First-principles data

HSE06 hybrid DFT gives hexagonal LiI a calculated min. direct gap of 5.48 eV and a bandgap calculated with spin–orbit coupling (SOC) of 5.12 eV. Experiment gives LiI (P63mc) an optical gap of 6.12 eV (film, exciton spectrum).
r2SCAN meta-GGA predicts that KInAl2O4 (P213) has a calculated min. direct gap of 3.48 eV.